PET-OMAD-S (machine-learned potential) run on SnPb intermetallic (Fm-3m, #225) finished: V/N = 30.2 Å^3/atom
DFT (PBE) run on Ti (titanium) (P6/mmm, #191) finished: V/N = 17.2 Å^3/atom; vs experiment: Ti (P63/mmc): volume 17.66 Å³/atom (diffraction)